{"formula": "crednerite MnCuO₂", "xc": "SevenNet-l3i5 (machine-learned potential)", "average volume per atom [Å^3/atom]": 12.1, "experiment": "volume = 11.38 Å³/atom (diffraction)"}
{"formula": "Al₂Ga₃P₅", "sg": "R3m, no. 160", "xc": "PET-OMat-S (machine-learned potential)", "average volume per atom [Å^3/atom]": 20.9}